Calculated properties

| crystal | space group | system | measured | functional | remark | result |
|---|---|---|---|---|---|---|
| Al3SbAs2 | I-4m2 | - | - | GGA-PBEsol | without LO-TO splitting | highest-frequency Γ mode without LO–TO splitting 366 cm^-1 |
| TcO2 | Fm-3m | - | TcO2 (P21/c): formation enthalpy -457.9 kJ/mol (solution calorimetry) | GGA-PBE | - | formation energy from the elements -1.1 eV/atom |
| MgTe | F-43m | - | - | PBE+D3(BJ) | - | Hill shear modulus 11.59 GPa; polycrystalline Young's modulus (Hill) 31.55 GPa; C11 46.76 GPa; C12 33.38 GPa; C44 16.75 GPa |
| α-NaVO2 | - | - | - | MACE-MPA-0 (machine-learned potential) | not the ground state | volume 11 Å^3/atom |
| LiAlO2 | R3m | at p = 4.5 GPa | - | GGA-PBE | doubtful | mh* (harmonic average over directions) 1.114 m₀ |
| MgZn2S2Se | P3m1 | - | - | vdW-DF-C09 | - | computed lowest direct band-gap energy E_dir 1.751 eV |
| HgBr2 | - | two-dimensional structure | - | HSE06@PBE | - | E_vac − E_CBM 4.5 eV |
| BaCl2 | Fm-3m | on the lattice of SrCl2 | - | GGA-PBE | - | Hill shear modulus 13.53 GPa; polycrystalline Young's modulus (Hill) 37.49 GPa; C11 78.74 GPa; C12 42.28 GPa; C44 11.06 GPa |
| CrTi2VC4 | C2/m | biaxially strained by +0.8% in the (100) plane | - | MACE-MPA-0 (machine-learned potential) | - | volume 9 Å^3/atom |
| Cs2SiF6 | Fm-3m | +2% uniaxial deformation along [111], cell otherwise fixed | - | HSE06 hybrid DFT | - | computed lowest direct band-gap energy E_dir 9.312 eV |
| CdZnGeO4 | Pmc21 | - | - | CHGNet 0.3.0 (machine-learned potential) | - | minimum optical phonon frequency ω_min at the Γ point (imaginary modes negative) 50.22 cm^-1 |
| Sc2ZnO4 | R3m | - | - | rigid-ion Morse (force field) | - | C44 70.51 GPa; polycrystalline Poisson's ratio ν (Hill average) 0.351; longitudinal acoustic velocity (polycrystalline average) 7.578 km s⁻¹; vt (polycrystal) 3.626 km s⁻¹; elastic-constant Debye temperature TD 524.6 K |
| Si3C2Ge | P3m1 | at p = 2 GPa | - | DFT-LDA | - | N(E) within ~0.2 eV of EF 0.235 states/eV per atom |
| Co3NiSi8 | Cmmm | +1% uniaxial strain along [010] | - | GGA-PBEsol | - | volume 13 Å^3/atom |
| rocksalt NbC | Fm-3m | - | - | DFT-LDA | - | electronic density of states at the Fermi level N(EF) 0.353 states/eV per atom; average vF 8.289 10⁵ m/s |
| Sr2HfTiO6 | P4/mmm | - | - | mBJ | doubtful | mh* (harmonic average over directions) 1.504 m₀ |